## Zr3Ni3Sb4 (I-43d), at 7.5 GPa
PET-OMAD-S (machine-learned potential) results
atomic volume: 17.4 Å3/atom
lab value: Zr3Ni3Sb4 (I-43d) at ambient pressure: volume 18.60 Å³/atom (295 K, diffraction)

## ordered Cd0.5Hg0.5S (No. 156)
optB88-vdW results
Voigt–Reuss–Hill shear modulus: 12.92 GPa
Young's modulus E in the Hill approximation: 35.94 GPa
c11: 73.18 GPa
c12: 48.75 GPa
c13: 41.22 GPa

## CO2 (No. 180), under 12 GPa
LDA results
remark: doubtful
direction-averaged hole mass mh (harmonic mean): 1.495 m_e

## ordered In0.6Ga0.4P (No. 160), uniaxial strain ∥ [11-20]: +0.75%
GFN1-xTB (tight binding) results
atomic volume: 24.7 Å3/atom

## AuAlPCl (No. 160)
LDA results
density of states N(E) averaged over approximately EF ± 0.2 eV: 0.268 states/eV per atom
⟨vF⟩: 4.726 10⁵ m/s

## hexagonal Y2O2S (No. 164)
GGA-PBEsol results
remark: without LO-TO splitting
highest optical phonon frequency at Γ: 461 1/cm

## ordered Cd0.5Zn0.5Al2O4 (No. 8)
HSE06@PBE results
calculated minimum direct band gap: 3.716 eV

## Rb2ThF6 (No. 189)
SevenNet-0 (machine-learned potential) results
c44: 12.86 GPa
Poisson's ratio νH in the Hill approximation: 0.318
vL (polycrystal): 3.491 km/s
polycrystalline shear wave velocity: 1.803 km/s
θD^el: 228.8 K

## Si3N2P2 (P21/m)
GGA-PBEsol results
remark: without LO-TO splitting
highest optical phonon frequency at Γ: 992 1/cm

## YCr6Ge6 (No. 191), uniaxial strain ∥ [0001]: +1%
GGA-PBEsol results
density of states N(E) averaged over approximately EF ± 0.4 eV: 0.800 states/eV per atom
energy difference ΔE with respect to the unstrained lattice: 1.397 meV/atom
uniaxial stress (+ tensile, − compressive): 3.581 GPa

## cubic VN
GGA-PBE results
atomic volume: 8.7 Å3/atom
lab value: volume 8.77 Å³/atom (diffraction)

## NiCu7 (No. 65), under 12 GPa
GGA-PBE results
longest Ni bond length in the first coordination shell: 2.511 Å
dilatation ΔV/V: -6.671 %

## LiPOS (No. 156)
r²SCAN results
calculated bandgap: 1.64 eV

## Sn4S7Se (Pm)
PBE+D3(BJ) results
⟨d⟩ from the Sn site to its 6 NNs: 2.601 Å

## CuS, freestanding sheet, lattice fixed to that of FeS
GGA-PBEsol results
electron work function: 6.17 eV

## ordered In0.5Ga0.5As0.5Sb0.5 (No. 160), ε_biax = +3.6% in the (0001) plane
GGA-PBE results
remark: without LO-TO splitting
highest optical phonon frequency at Γ: 197 1/cm

## zinc-blende GaN (No. 216), ε_biax = +1% in the (110) plane
GGA-PBE results
me*: 0.15 m_e
lab value: unstrained GaN (zincblende, F-43m): electron mass 0.15 m_e (band edge)

## CsCoPO4 (P21)
PBE+U results
length of lattice vector a: 9.361 Å
lattice parameter b: 5.537 Å
lattice constant c: 9.412 Å
angle between the a and c axes of the conventional cell: 90.30 °

## layered perovskite K2MnF4, +1.5% strain along [110], no Poisson relaxation
SevenNet-l3i5+D3(BJ) (machine-learned potential) results
energy difference ΔE with respect to the unstrained lattice: 0.760 meV/atom
uniaxial stress (+ tensile, − compressive): 0.946 GPa

## CoAgAl2 (No. 156)
GGA-PBEsol results
crystal density: 6.344 g/cm^3
average nearest-neighbor distance: 2.581 Å
length of lattice vector a: 2.806 Å
lattice constant c: 25.43 Å
⟨d⟩ from the Ag site to its 12 NNs: 2.805 Å

## CsPt2Se3 (No. 166)
PET-OMAD-S+D3(BJ) (machine-learned potential) results
atomic volume: 25.8 Å3/atom

## rutile GeO2 (P42/mnm)
LDA results
calculated minimum direct band gap: 1.720 eV
lab value: band gap 4.68 eV (rutile, 10 K, optical absorption)

## Ag3Cu9Sn4 (No. 6)
RPBE results
remark: doubtful
density of states N(E) averaged over approximately EF ± 0.4 eV: 0.259 states/eV per atom

## Nb2SSe3 (P3m1)
PBE+D3(BJ) results
crystal density: 6.107 g/cm^3
average nearest-neighbor distance: 2.551 Å
length of lattice vector a: 3.393 Å
lattice constant c: 12.40 Å
⟨d⟩ from the Nb site to its 6 NNs: 2.563 Å